Simulation summary

We ran r2SCAN on AuMnSb (P4/nmm) (remark: not the ground state) and found that its mean density of states in a window of roughly ±0.2 eV centred on EF is 0.452 states/eV per atom, its spin polarisation near the Fermi level is -8.65 % and its largest local spin magnetic moment μ_spin is 4.370 μ_B. Measurements on AuMnSb (F-43m) find an ordered moment of 4.2 μB (for Mn).
We ran MS1 on hexagonal Co₂Ge (P6₃/mmc) and found that its mean density of states in a window of roughly ±0.2 eV centred on EF is 0.753 states/eV per atom.
When Ti₂BC (Amm2) is calculated with N12, the mean density of states in a window of roughly ±0.2 eV centred on EF is 0.396 states/eV per atom and the mean Fermi speed is 3.941 10⁵ m/s.
When HfTiCoNi (Amm2) (in the HfZrCoNi lattice) is calculated with r²SCAN+rVV10, the mean density of states in a window of roughly ±0.2 eV centred on EF is 0.906 states/eV per atom and the mean Fermi speed is 2.529 10⁵ m/s.